Simulation summary

Nb2Ni5Te6 (P-1) by r²SCAN+rVV10 -> calculated energy band gap 0.00 eV
Mg2SeS (P-4m2) by DD-r²SCANH with spin-orbit coupling -> calculated energy band gap 4.77 eV
Au2CdIn2 (P6_3/mmc) by r²SCAN -> calculated energy band gap 0.00 eV
ZrPdCu (I4mm) by r²SCAN -> calculated energy band gap 0.00 eV
K2ZnSe2 (Ibam) by HSE -> calculated energy band gap 3.21 eV; vs experiment: band gap = 3.4 eV (powder, diffuse reflectance)
LiTl5O8 (F-43m) by HSE -> calculated energy band gap 0.42 eV
Cs3ReN3 (P2_1/c) by an optimally tuned hybrid with spin-orbit coupling -> calculated energy band gap 2.69 eV
TbCu3Te3 (R-3) by an optimally tuned hybrid (remark: 4f levels left out) -> calculated energy band gap 1.40 eV